At the HSE06@PBE level, an isolated sheet of ordered WSe1.5S0.5 in Cm, No. 8 (1 layer) shows an E_vac − E_VBM of 5.29 eV.

According to PBE+D3(BJ), W4SeTe7 in Pm has a calculated bandgap energy of 0.00 eV.

At the WC level, a Cl substitutional on N (site 5 of 5) in ordered Ta0.2Nb0.8N in Amm2, No. 38 (20% Cl) shows a N(E) within ~0.4 eV of E_F of 0.310 states/eV per atom.

At the DFT-LDA level, a neutral N-site vacancy in AlNbN2 in R-3m, No. 166 (28-atom cell) shows a N(E) within ~0.4 eV of E_F of 0.253 states/eV per atom.

According to r2SCAN+rVV10, neutral Cu at an interstitial site in CaCN2 (calcium cyanamide) in R-3m, No. 166 (52-atom cell, from the pure elements) (remark: doubtful: it includes the strain energy of another functional's geometry) has a ΔE_f of 3.83 eV.

At the HSE06@PBE level, the (010) surface of LaYO3 (lanthanum yttrium oxide) in C2/m, No. 12 (5.7 Å film) shows a calculated smallest direct gap of 3.875 eV.

At the DFT (PBE) level, P substituting for Te (next to 3 W) in WMoTe4 in P-6m2 (1 in 16) (remark: doubtful: the moment doesn't fit the electron count, so bands are partly filled on this k-mesh) shows a net spin magnetic moment per cell of 0.655 μ_B and a max. atomic spin moment m_s of 0.145 μ_B.

According to HSE03, a (11-20)-oriented ordered MgS0.5Se0.5 surface in R-3m, No. 166 (9.4 Å film) has a calculated smallest direct gap of 1.762 eV.

At the DFT (PBE) level, a (100)-oriented tetragonal Heusler FeRh2Sb surface (4.0 Å film) shows a net magnetic moment μ of 0.91 μB per atom.

At the SevenNet-l3i5 (machine-learned potential) level, the (001) surface of Li2TiF6 in P42/mnm (18.1 Å film) shows a surface energy of 0.24 J/m^2.

According to DFT (PBE), CdHg2ZnTe4 in Pmm2, No. 25 has a unit-cell edge length a of 4.607 angstrom, a length of lattice vector b of 9.243 angstrom and a lattice constant c of 6.530 angstrom.

At the DFT (PBE) level, a (10-10)-oriented Pd3CuSn4 surface in P-3m1, No. 164 (3.6 Å film) shows an average nearest-neighbor distance of 2.601 angstrom, a distance between the top and bottom atomic planes of the slab of 2.428 angstrom and a shortest nearest-neighbor distance of 2.582 angstrom.

At the r2SCAN meta-GGA level, AlGaO3 in R3c shows a calculated largest energy gap near the Fermi level of 4.805 eV and a calculated E_gap (HOMO-LUMO) of 4.805 eV. In experiments on AlGaO3 (alloy, R-3c), the band gap is 6.45 eV (film, XPS energy-loss onset).

According to rev-vdW-DF2, an isolated sheet of HfPt3Se4Te4 in P3m1, No. 156 (1 layer) (remark: doubtful) has an E_vac − E_VBM of 5.49 eV.

According to DFT (PBEsol), a neutral Si self-interstitial in FeB-type hafnium monosilicide (32-atom cell) has a N(E) within ~0.4 eV of E_F of 0.340 states/eV per atom.

At the DFT (PBEsol) level, TaW2NbC3 in Cm, No. 8 shows a N(E) within ~0.4 eV of E_F of 0.392 states/eV per atom and an energy relative to the composition-weighted average of Ta3NbC3 and W3NbC3 in their R3m forms of 9.707 meV/atom.

At the rev-vdW-DF2 level, a (11-20)-oriented wurtzite Si0.5Ge0.5 surface in P63mc, No. 186 (5.9 Å film, hydrogen-capped) shows an electron affinity (EA) of 2.96 eV.

At the PET-OMat-S (machine-learned potential) level, a neutral Mo antisite on the Al site (site 6 of 6) in Ti2NbMoAl12 in Pmmm, No. 47 (32-atom cell, from the pure elements) shows a ΔE_f of 1.25 eV.

At the HSE06@PBE level, a neutral S-site vacancy (next to 3 W) in ordered W0.5Mo0.5S2 in P-6m2, No. 187 (24-atom cell) shows a calculated largest energy gap near the Fermi level of 0.978 eV and a calculated E_gap (HOMO-LUMO) of 0.978 eV. Experiment gives undoped W0.5Mo0.5S2 (alloy, P63/mmc) a band gap of 1.4 eV (photoluminescence at ambient conditions).

At the r2SCAN meta-GGA level, GeBiSbTe4 in C2/m shows an enthalpy of formation of 0.04 eV atom⁻¹.

At the DFT (PBE) level, a Nb substitutional on W in ordered W0.5Mo0.5O3 in P4cc, No. 103 (1 in 4) (remark: doubtful: the moment doesn't fit the electron count, so bands are partly filled on this k-mesh) shows a net spin magnetic moment per cell of 0.535 μ_B and a max. atomic spin moment m_s of 0.080 μ_B.

At the GLLB-SC level, the (11-20) surface of GeS (germanium monosulfide) in R3m, No. 160 (7.5 Å film) shows a calculated bandgap energy of 1.71 eV. In experiments on bulk GeS (Pnma), the band gap is 1.59 eV (single crystal, room-temperature absorption).

At the r2SCAN meta-GGA level, a (110)-oriented ordered Mg0.6Zn0.4O surface in I4/mmm, No. 139 (8.6 Å film) shows an E_vac − E_VBM of 5.23 eV.

At the r2SCAN meta-GGA level, Cd2Zn4S3Se3 in Cm shows a hole effective mass (harmonic mean over directions) of 0.342 mₑ.